Computed values

Crystal; Symmetry; Theory; Remark; Result; experiment
Sc₆ReO₁₂; R-3, #148; r2SCAN+rVV10; the magnetic order is undecided; "maximum local magnetic moment 0.45 μB; saturation magnetization 0.05 T; energy change from FM to the most stable non-FM ordering -1 meV per magnetic atom"; -
Zn₈Ti₇TaF₄₈; R-3, #148; r2SCAN0; the magnetic order is undecided; "maximum local magnetic moment 0.25 μB; saturation magnetization 0.01 T"; -
In8Ga7Al16RuO48; C2; DFT (r2SCAN); the magnetic order is undecided; "maximum local magnetic moment 0.61 μB; saturation magnetization 0.01 T; energy change from FM to the most stable non-FM ordering 0.0 meV per magnetic atom"; -
Ca₆Co₃RhO₁₂; R-3, #148; r2SCAN+U; -; "maximum local magnetic moment 2.48 μB; saturation magnetization 0.18 T"; -
Cr₇TcN₁₆; P-6m2, #187; DFT (r2SCAN); the magnetic order is undecided; "maximum local magnetic moment 0.80 μB; saturation magnetization 0.06 T; abs(P(E_F)) 53 %"; -
CeRhAl₄Si₂; P4/mmm, #123; DFT (r2SCAN); the magnetic order is undecided; "maximum local magnetic moment 0.91 μB; saturation magnetization 0.08 T; abs(P(E_F)) 3 %; energy change from FM to the most stable non-FM ordering 0.0 meV per magnetic atom"; ordered moment 1.14 μB (for Ce, at 3.2 K, by neutron diffraction, on a powder)
LuCrO3; Pnma; r2SCAN+U; -; "maximum local magnetic moment 2.38 μB; saturation magnetization 0.00 T; energy change from FM to the most stable non-FM ordering -18 meV per magnetic atom"; ordered moment 2.5 μB (orthorhombic perovskite, for Cr, neutron diffraction)
Sc₂Sb; P4/nmm, #129; DFT (r2SCAN); the magnetic order is undecided; "maximum local magnetic moment 0.32 μB; saturation magnetization 0.07 T; abs(P(E_F)) 11 %; energy change from FM to the most stable non-FM ordering 2 meV per magnetic atom"; -
FeRu3O8; Immm; DFT (r2SCAN); -; "maximum local magnetic moment 3.68 μB; saturation magnetization 0.21 T; abs(P(E_F)) 18 %; energy change from FM to the most stable non-FM ordering 36.9 meV per magnetic atom"; -
Ba₂RhZn; P6₃/mmc, #194; r2SCAN+rVV10; the magnetic order is undecided; "maximum local magnetic moment 0.04 μB; saturation magnetization 0.05 T; abs(P(E_F)) 12 %"; -
LaMoO₃; Pnma, #62; DFT (r2SCAN); -; "maximum local magnetic moment 1.46 μB; saturation magnetization 0.00 T; energy change from FM to the most stable non-FM ordering -213 meV per magnetic atom"; -
V₅Cr; Cmmm, #65; DFT (r2SCAN); -; "maximum local magnetic moment 1.11 μB; saturation magnetization 0.18 T; abs(P(E_F)) 3 %; energy change from FM to the most stable non-FM ordering -13 meV per magnetic atom"; -
Y4IrSe3; Cmmm; r2SCAN+rVV10; -; "maximum local magnetic moment 0.11 μB; saturation magnetization 0.00 T; abs(P(E_F)) 0.00 %; energy change from FM to the most stable non-FM ordering -5 meV per magnetic atom"; -
VSe₂; P6₃/mmc, #194; r2SCAN+rVV10; the magnetic order is undecided; "maximum local magnetic moment 1.19 μB; saturation magnetization 0.00 T; abs(P(E_F)) 34 %; energy change from FM to the most stable non-FM ordering -1 meV per magnetic atom"; -
Sr₃PrMg₈(PO₄)₈; P1, #1; DFT (PBEsol); "4f moments left out; the magnetic order is undecided"; "maximum local magnetic moment 0.08 μB; saturation magnetization 0.02 T"; -
Y₄As₃; I-43d, #220; DFT (r2SCAN); -; "maximum local magnetic moment 0.22 μB; saturation magnetization 0.15 T; abs(P(E_F)) 27 %; energy change from FM to the most stable non-FM ordering 5 meV per magnetic atom"; -
Hf2Co3Ni4; Fmmm; DFT (r2SCAN); the magnetic order is undecided; "maximum local magnetic moment 1.66 μB; saturation magnetization 0.00 T; abs(P(E_F)) 0.00 %; energy change from FM to the most stable non-FM ordering -1.4 meV per magnetic atom"; -
EuGaSi; P-6m2; DFT (r2SCAN); -; "maximum local magnetic moment 6.80 μB; saturation magnetization 0.00 T; abs(P(E_F)) 0.00 %; energy change from FM to the most stable non-FM ordering -11 meV per magnetic atom"; -
Ti2VPd; Fm-3m; DFT (r2SCAN); -; "maximum local magnetic moment 1.77 μB; saturation magnetization 0.23 T; abs(P(E_F)) 36 %; energy change from FM to the most stable non-FM ordering 95 meV per magnetic atom"; -
Sr₇PdSn₈F₄₈; Fm-3m, #225; r2SCAN0; the magnetic order is undecided; "maximum local magnetic moment 1.59 μB; saturation magnetization 0.02 T"; -
Sc₅Ge₂Se₂; Cmce, #64; r2SCAN+rVV10; -; "maximum local magnetic moment 0.33 μB; saturation magnetization 0.15 T; abs(P(E_F)) 25 %; energy change from FM to the most stable non-FM ordering 5 meV per magnetic atom"; -
Mn₃GaN; Pm-3m, #221; DFT (r2SCAN); -; "maximum local magnetic moment 3.17 μB; saturation magnetization 0.64 T; abs(P(E_F)) 14 %; energy change from FM to the most stable non-FM ordering -109 meV per magnetic atom"; ordered moment 2.34 μB (cubic, for Mn, 4.2 K)
Mo₂Cr₃C₂; C2/m, #12; DFT (r2SCAN); the magnetic order is undecided; "maximum local magnetic moment 0.72 μB; saturation magnetization 0.12 T; abs(P(E_F)) 14 %; energy change from FM to the most stable non-FM ordering 1 meV per magnetic atom"; -
Li5Cu2Ni3O10; P-1; DFT (r2SCAN); -; "maximum local magnetic moment 0.99 μB; energy change from FM to the most stable non-FM ordering -4 meV per magnetic atom"; -
GeVO2; R-3m; DFT (r2SCAN); -; "maximum local magnetic moment 1.39 μB; saturation magnetization 0.00 T; abs(P(E_F)) 0.00 %"; -
Fe₂Pt; I4₁/amd, #141; DFT (r2SCAN); -; "maximum local magnetic moment 3.14 μB; saturation magnetization 1.85 T; abs(P(E_F)) 60 %; energy change from FM to the most stable non-FM ordering 78 meV per magnetic atom"; -
LaCr₄N₄; I4/m, #87; r2SCAN+rVV10; -; "maximum local magnetic moment 2.06 μB; saturation magnetization 0.00 T; abs(P(E_F)) 0.00 %; energy change from FM to the most stable non-FM ordering -231 meV per magnetic atom"; -
MnIr2; Immm; DFT (r2SCAN); -; "maximum local magnetic moment 3.35 μB; saturation magnetization 0.00 T; abs(P(E_F)) 0.00 %; energy change from FM to the most stable non-FM ordering -173 meV per magnetic atom"; -
Sr₂CrZrO₆; I4/m, #87; hybrid DFT (HSE06); -; "maximum local magnetic moment 1.66 μB; saturation magnetization 0.00 T; energy change from FM to the most stable non-FM ordering -10 meV per magnetic atom"; -
GdMgPd; P-62m, #189; DFT (r2SCAN); the magnetic order is undecided; "maximum local magnetic moment 7.19 μB; saturation magnetization 1.34 T; abs(P(E_F)) 19 %; energy change from FM to the most stable non-FM ordering 3 meV per magnetic atom"; -
CuGa₁₅Si₁₆O₄₈; Cm, #8; DFT (r2SCAN); -; "maximum local magnetic moment 0.74 μB; saturation magnetization 0.03 T"; -
MgCoNi; Amm2, #38; DFT (r2SCAN); -; "maximum local magnetic moment 1.87 μB; saturation magnetization 0.60 T; abs(P(E_F)) 41 %; energy change from FM to the most stable non-FM ordering 21 meV per magnetic atom"; -